DFT results

Mg3CdZn4O8 (space group No. 6), +1% uniaxial strain along [001] by DFT (PBEsol) -> hole eff. mass (directional harmonic avg.) 0.669 m_e, strain-induced change in total energy 0.518 meV/atom, uniaxial stress σ (positive in tension) 1.462 GPa
NbSe2, 2D form, +0.75% biaxial strain in its plane by r2SCAN meta-GGA -> electron work function 5.73 eV
HfGe4SiN8 (space group C2/m), -0.75% uniaxial strain along [001] by DFT (PBEsol) -> volume per atom 10.3 Å³/atom
InTe (space group C2/m) by HSE06@PBE (remark: doubtful: the step to a band edge, which was taken from another method's bands, may not hold here) -> calculated E_g (direct) 0.624 eV [measured: InTe (I4/mcm): band gap = 0.22 eV (polycrystal, optical absorption)]
Al2SeS (space group P3m1), P3m1 order with 0% unlike pairs by MACE-MPA-0 (machine-learned potential) (remark: doubtful: it includes the strain energy of another functional's geometry) -> energy relative to the P-6m2 ordering with 33% unlike pairs -3.922 meV/atom
ordered SnS1.5Se0.5 (space group No. 8), +0.75% biaxial strain in the (100) plane by PBE+D3(BJ) (remark: doubtful) -> ε_s 17.3
InGa2N3 (space group No. 8), -3% uniaxial strain along [010] by DFT (PBEsol) -> maximum first-shell In–neighbour separation r_max 2.156 angstrom, avg. transverse strain ε_T 0.783 %
WNbS4 (space group No. 187) by r2SCAN+D3(BJ) -> crystallographic density D_x 6.008 g/cm3, mean nearest-neighbour (NN) spacing 2.436 angstrom, a-axis lattice constant 3.248 angstrom, c 12.25 angstrom, average of the 6 shortest interatomic distances from the Nb site 2.452 angstrom
Ga2AlN3 (space group No. 8), +1.5% biaxial strain in the (100) plane by DFT (PBEsol) -> electron effective mass 0.21 m_e
SnSi5 (space group No. 119), -1.2% uniaxial strain along [100] by MACE-MPA-0 (machine-learned potential) -> strain-induced change in total energy 1.042 meV/atom, uniaxial stress σ (positive in tension) -1.224 GPa
MoSeTe, 2D form, +0.75% uniaxial strain in its plane, at right angles to a shortest lattice vector by DFT (PBE) (remark: without LO-TO splitting) -> highest phonon wavenumber at q = 0 (without LO–TO splitting) 314 cm⁻¹
ZrTaWN3 (space group No. 156), at 20 GPa by r2SCAN meta-GGA -> volume per atom 10.3 Å³/atom
BN, 2D form by DFT (PBEsol) -> ionisation energy 5.89 eV
NaInO2 (space group R-3m) by MACE-MPA-0 (machine-learned potential) -> lowest zone-center optical phonon frequency (negative if imaginary) -102.2 cm⁻¹
SrAu2Se4 (space group No. 88) by SevenNet-0 (machine-learned potential) -> c44 8.55 GPa, Poisson's ratio (Voigt–Reuss–Hill average) 0.397, v_L (polycrystal) 2.616 km s⁻¹, aggregate shear-wave velocity V_S 1.080 km s⁻¹, Debye temperature derived from elastic moduli 120.7 K
Li3Fe3NbO8 (space group No. 166) by PBE+U -> total magnetic moment per atom 0.93 μB per atom
2H-SnS2 by HSE06 hybrid DFT -> calculated band gap 2.12 eV [measured: band gap = 2.3 eV (hexagonal)]
ScAlO3 (space group No. 155), +2% uniaxial strain along [0001] by PET-OMAD-S+D3(BJ) (machine-learned potential) -> volume per atom 10.0 Å³/atom [measured: unstrained ScAlO3 (Pnma): volume = 9.30 Å³/atom (283 K, diffraction)]
Cd2HgSeTe2 (space group P3m1), +0.75% biaxial strain in the (0001) plane by r2SCAN meta-GGA -> volume per atom 33.6 Å³/atom
bixbyite Al2O3 by DFT (PBEsol) (remark: doubtful) -> hole eff. mass (directional harmonic avg.) 3.056 m_e
AlGaB2As4 (space group No. 111) by SCAN (remark: doubtful: it includes the strain energy of another functional's geometry) -> formation energy -0.09 eV per atom
cubic perovskite PbTiO3 by WC (remark: doubtful) -> electron effective mass 0.64 m_e
AlB4N5 (space group No. 160) by SevenNet-0 (machine-learned potential) -> bulk modulus 352 GPa
HfZrSi3 (space group No. 9), -2.4% biaxial strain in the (001) plane by DFT (PBE) -> DOS within ~0.2 eV of E_F 0.469 states/eV per atom, strain-induced change in total energy 7.861 meV/atom, direction-averaged in-plane stress σ_ip (positive for tension) -3.027 GPa
GaAlAsP (space group Cm), -1.5% uniaxial strain along [100] by r2SCAN meta-GGA -> a-axis lattice constant 6.719 angstrom, unit cell dimension b 11.87 angstrom, c 6.809 angstrom, crystallographic density D_x 3.929 g/cm3, mean nearest-neighbour (NN) spacing 2.379 angstrom, min. Ga–1NN distance 2.348 angstrom
SnGeBi2Te5 (space group R3m), -1.5% biaxial strain in the (0001) plane by DFT-LDA -> volume per atom 30.9 Å³/atom
ordered GeS0.125Se0.875 (space group No. 6), +1.2% biaxial strain in the (001) plane by rev-vdW-DF2 -> strain-induced change in total energy 1.744 meV/atom, direction-averaged in-plane stress σ_ip (positive for tension) 1.068 GPa
Zn3SSeTe (space group No. 156), -1% biaxial strain in the (0001) plane by Stillinger-Weber (force field) -> volume per atom 23.6 Å³/atom
Co2PdPtCu4 (space group No. 99), at 15 GPa by LAK -> total magnetic moment per atom 0.50 μB per atom
W2Mo2S7Se (space group P3m1), +2% biaxial strain in the (0001) plane by HSE06@PBE -> calculated E_g (direct) 1.342 eV
AlIn5N6 (space group No. 157) by GFN1-xTB (tight binding) -> volume per atom 16.5 Å³/atom
WC (space group No. 225) by DFT (PBE) -> bulk modulus 367 GPa [measured: WC (WC type, P-6m2): bulk modulus = 384 GPa]